Calculated properties

According to PBEsol, AlBNP (space group Pmm2) (remark: without LO-TO splitting) has a highest phonon wavenumber at q = 0 (without LO–TO splitting) of 802 cm-1.
At the r2SCAN level, Sr2IrGe (space group R3m, no. 160) (lattice fixed to that of Sr2NiGe) (remark: doubtful) shows a c-axis Drude plasma frequency of 2.255 eV and a ρ0 × λ (∥ c) of 43.64 10⁻¹⁶ Ω m².
According to OFR2, Hf4N3 (space group I4/mmm, no. 139) (remark: doubtful: it includes the strain energy of another functional's geometry) has an E_f of -1.7 eV per atom.
At the PBEsol level, La2GaSi (space group Pmc21, no. 26) shows a lowest optical phonon frequency at Γ (imaginary shown as negative) of 61.45 cm-1, an electron-phonon coupling constant λ of 0.527 and a mean free path of electrons at 300 K of 2.347 nm.
At the SevenNet-0 (machine-learned potential) level, Nb6CN2 (space group P-31m, no. 162) (remark: without LO-TO splitting) shows a highest phonon wavenumber at q = 0 (without LO–TO splitting) of 544 cm-1.
At the LDA level, FeAs2 (space group Pnnm) (at 2 GPa) shows a cell volume per atom of 14 Å^3/atom. Experimentally, FeAs2 (Pnnm) at ambient pressure has a volume of 15.19 Å³/atom (diffraction).
According to r2SCAN, ZrNbMo4 (space group P-3m1, no. 164) (lattice fixed to that of WNbMo4) has an average nearest-neighbor distance of 2.724 Å and a mean bond length between the Zr site and its 8 nearest neighbours of 2.761 Å.
According to r²SCAN+rVV10, Ra2Zn4AsP3 (space group Amm2, no. 38) has an E_f of -0.8 eV per atom.